First-principles data

(1 0 0)-oriented Pb2SnSSe2 surface in #44, 4.2-Å-thick slab | HSE06 hybrid DFT | calculated E_gap: 1.99 eV
NiCu5 in #164 | r2SCAN+rVV10 | calculated E_gap: 0.00 eV
YZrGe, (100) film, approximately 8 Å thick, indexed in the ordered unit cell, with La on the outermost Y sites | vdW-DF3-opt1 | calculated E_gap: 0.00 eV
Rb4In4PoTe3 in Cm | HSE06 hybrid DFT | calculated E_gap: 0.00 eV
orthorhombic WTe2 | r2SCAN meta-GGA | calculated E_gap: 0.00 eV [measured: WTe2 (1T' monolayer, Pmn21): band gap 0.06 eV (monolayer, film, ARPES)]
(11-20)-oriented InGa4P5 surface in #160, 5.9-Å-thick slab | DFT-LDA | calculated E_gap: 0.46 eV
MnFeGe in Pnma | PBEsol+DMFT | calculated E_gap: 0.00 eV
RhPdZnGa, (110) film, approximately 8 Å thick, with Al on the outermost Ga sites | SCAN+rVV10 | calculated E_gap: 0.00 eV
(1 1 0)-oriented HfIrCoIn surface in #216, 4.5-Å-thick slab | HSEsol | calculated E_gap: 0.00 eV
HfZr2N in Cmc21, (100) surface, 8.0 Å film | HSE06 hybrid DFT | calculated E_gap: 0.00 eV
(11-20)-oriented SrPtO3 surface in #148, 11.1-Å-thick slab | HSEsol+SOC | calculated E_gap: 2.10 eV
Rb6BiAsS8 in #215 | WC | calculated E_gap: 1.21 eV
Al2PSb in #43 | evGW@r2SCAN | calculated E_gap: 1.87 eV
(1 0 0)-oriented alpha-V2O5 surface in #59, 8.8-Å-thick slab | r2SCAN+D3(BJ) | calculated E_gap: 1.73 eV [measured: bulk V2O5 (Pmmn): band gap 2.4 eV]
MgCd5Hg2Se8 in #8 | HSE06 hybrid DFT | calculated E_gap: 1.02 eV
(0 0 1)-oriented HfSnO4 surface in #13, 10.5-Å-thick slab | HISS | calculated E_gap: 5.02 eV